Crystal; Space group; Case; Method; Remark; Calculated band gap [eV]; expt.
rutile GeO2; P42/mnm, tetragonal; at 10 GPa; PBE+D3; -; 1.2; GeO2 (rutile, P42/mnm) at ambient pressure: band gap = 4.68 eV (10 K, optical absorption)
monoclinic CoPdSi2; P21, monoclinic; -; SCAN; -; 0.0; -
orthorhombic SbTaSe4; Cmmm, orthorhombic; -; r2SCAN+SOC; -; 0.0; -
Ti2Sn3O10; Cmmm; +4.5% shear strain between [001] and [010]; HSE06+D3(BJ); -; 3.3; -
CdSnO2; P4mm; -; GW (G0W0@PBE); -; 0.9; -
orthorhombic BaSrZrTiO6; Pmmm, orthorhombic; -; DFT-r2SCAN; -; 2.8; -
Ga2TeS; Fmmm; at 3 GPa; DFT-PBEsol; -; 0.0; -
tetragonal ordered SnSe0.25Te0.75; P4/mmm, tetragonal; -3% isotropic strain within the (001) plane; DFT-HSE06; doubtful: the step to a band edge, which was taken from another method's bands, may not hold here; 0.0; -
trigonal HfNb2C2Si; P3m1, trigonal; -; DFT-PBE; -; 0.0; -
NaCl-type NaI; -; +1% equibiaxial strain in (111), other strain components zero; PBE0; -; 5.4; unstrained NaI (Fm-3m): band gap = 5.86 eV
GeYSbTe4; -; free-standing 2D crystal, lattice fixed to that of GeBiSbTe4; DFT-PBEsol; -; 0.0; -
trigonal SnGeSSe3; P3m1, trigonal; -0.8% isotropic strain within the (0001) plane; GLLB-SC; -; 0.4; -
trigonal Co3Ni4Cu3; P3m1, trigonal; -3% equibiaxial strain in (0001), other strain components zero; vdW-DF; -; 0.0; -
hexagonal IrCo3; P-6m2, hexagonal; -; DFT-PBEsol; -; 0.0; -
monoclinic Sc3Y3AlN7; Cm, monoclinic; -; DFT-HSE06; -; 1.3; -
2H-WS2; P63/mmc; -; GW (G0W0@PBE); -; 1.5; band gap = 1.38 eV